Simulation summary

When ZrMnO4 (space group P2_1/c, no. 14) is calculated with r2SCAN, the direction-averaged hole mass m_h (harmonic mean) is 2.542 m₀ and the max. atomic spin moment m_s is 2.796 Bohr magnetons.

We ran vdW-DF2 on TiPt7 (space group I4/mmm) (-0.5% biaxial strain in the (001) plane) and found that its DOS near E_F (about ±0.2 eV) is 0.944 states/eV per atom.

As measured, unstrained CsScH2P2O8 (P21/c) has a volume of 12.88 Å³/atom (295 K, diffraction). When CsScH2P2O8 (space group P2_1/c, no. 14) ([100] axis strained uniaxially by +4.5%) is calculated with MACE-MPA-0 (machine-learned potential), the atomic volume is 13.9 Å³ per atom.

We ran HSE06 on CaMgZn2Se4 (space group Pm, no. 6) and found that its relative energy vs. Amm2 ordering is -3.943 meV per atom.

When Ba3Ga2O6 (space group R-3c, no. 167) is calculated with r2SCAN, the computed smallest direct gap is 3.184 eV.

Experimentally, SiO2 (P41212) has a volume of 14.35 Å³/atom (diffraction). When low cristobalite (silica) is calculated with PBEsol, the atomic volume is 14.9 Å³ per atom.

We ran LDA on MoSnS2Se2 (space group C2/m, no. 12) and found that its computed energy band gap is 0.00 eV.

When W3MoO12 (space group Pmmm) is calculated with PET-MAD-S 1.6 (machine-learned potential), the atomic volume is 13.7 Å³ per atom.

We ran HSE06 on RbKZrCl6 (space group I-4, no. 82) and found that its atomic volume is 30.9 Å³ per atom.

Measurements on Mn3Sn (P63/mmc) find an ordered moment of 3 μB (for Mn, by neutron diffraction). When Mn3Sn (space group P6_3/mmc, no. 194) is calculated with r2SCAN, the DOS near E_F (about ±0.2 eV) is 0.792 states/eV per atom, the near-E_F spin polarization is -53.59 % and the max. atomic spin moment m_s is 3.828 Bohr magnetons.

We ran MACE-MPA-0 (machine-learned potential) on Ti5MoRu4 (space group P4/mmm) (+3% shear strain between [001] and [110]) and found that its strain energy is 2.828 meV per atom and its τ is 2.049 GPa.

When Pb2LiCuS2F2 (space group P-4m2) is calculated with HSE06 (remark: doubtful: it includes the strain energy of another functional's geometry), the enthalpy of formation is -1.35 eV atom⁻¹.

We ran r2SCAN on LaGaAsBi (space group C2221) (at 2 GPa) and found that its longest La–neighbour distance in the first coordination sphere is 3.469 Å and its volumetric change is -2.896 %.

When ZrSe (space group P63/mmc) is calculated with HSE06, the computed energy band gap is 0.00 eV.

When Co2Fe4Ni3 (space group C2/m, no. 12) is calculated with PET-OMat-S (machine-learned potential), the atomic volume is 11.2 Å³ per atom.

When AgIn8Bi2 (space group C2/m, no. 12) is calculated with PBEsol, the smallest first-neighbour distance of bismuth is 3.249 Å and the longest Bi–neighbour distance in the first coordination sphere is 3.944 Å.

When V3RhPt4 (space group Amm2, no. 38) (under 8 GPa) is calculated with r2SCAN, the atomic volume is 13.8 Å³ per atom.

When CsRb2RhO4 (space group I-4m2, no. 119) ([001] axis strained uniaxially by -1%) is calculated with r2SCAN, the max. atomic spin moment m_s is 0.931 Bohr magnetons, the strain energy is 0.311 meV per atom and the σ (uniaxial, tension positive) is -0.330 GPa.

We ran PBEsol on Na2PtO3 (space group C2/m, no. 12) (remark: without LO-TO splitting) and found that its highest optical phonon frequency at Γ is 570 cm-1.

We ran LDA on ordered Ga0.625Al0.375Se0.625S0.375 (space group P3m1, no. 156) (under 6 GPa) and found that its effective mass of electrons is 0.43 m₀.

We ran r²SCAN+D3(BJ) on CuIrI6 (space group C2/m, no. 12) and found that its a-axis length is 7.119 Å, its lattice constant b is 11.31 Å, its c-axis length is 7.136 Å, its ρ is 6.486 g/cm³, its average nearest-neighbour interatomic distance is 2.619 Å and its interaxial angle β in the conventional cell is 115.0 °.

We ran rMS-RPBEl on Co2Pt7 (space group P-31m) and found that its atomic volume is 14.3 Å³ per atom.

When K2NaSbO4 (space group I-4, no. 82) is calculated with PBEsol (remark: doubtful), the direction-averaged hole mass m_h (harmonic mean) is 8.073 m₀.

When Lu2ScO2 (space group I4/mmm, no. 139) is calculated with r2SCAN, the bulk modulus K is 59 GPa.

We ran PET-MAD-S 1.6 (machine-learned potential) on Ag3Cu3Sn2 (space group R3m, no. 160) and found that its enthalpy of formation is 0.10 eV atom⁻¹.

When Fe2PtNi3 (space group P4/mmm, no. 123) (under biaxial strain of -0.8% in the (001) plane) is calculated with PBEsol, the net spin moment is 1.21 Bohr magnetons per atom.

We ran LAK on PdFeCoNi (space group Pmmm) (at 3 GPa) (remark: doubtful: the run may have ended in a false, metastable or unconverged electronic or spin state) and found that its DOS near E_F (about ±0.4 eV) is 0.711 states/eV per atom, its near-E_F spin polarization is -28.74 % and its max. atomic spin moment m_s is 3.347 Bohr magnetons.

When ordered AgSn1.5Si0.5As3 (space group P1, no. 1) is calculated with MACE-MPA-0 (machine-learned potential), the atomic volume is 26.9 Å³ per atom.

When Ba2IrRhNb2F2 (space group P-4m2, no. 115) is calculated with r2SCAN, the ρ is 6.570 g/cm³, the average nearest-neighbour interatomic distance is 2.602 Å, the a-axis length is 4.850 Å, the c-axis length is 8.528 Å and the average nearest-neighbor distance at the 4-coordinate Nb site is 2.479 Å.

When Hf3CdC2 (space group P6_3/mmc, no. 194) is calculated with BEEF-vdW, the computed energy band gap is 0.00 eV.

When Cr2OSBr2 (space group Pmmn, no. 59) is calculated with r²SCAN+rVV10, the direction-averaged hole mass m_h (harmonic mean) is 0.955 m₀ and the max. atomic spin moment m_s is 2.756 Bohr magnetons.

In experiments on CuFeO2 (delafossite, rhombohedral, R-3m), the saturation moment per atom is 1.25 μB (powder, in a saturating field, 8 K, pulsed-field magnetization). When CuFeO2 (space group P63/mmc) (spins 90° spiral) is calculated with PBEsol, the net spin moment is 0.00 Bohr magnetons per atom.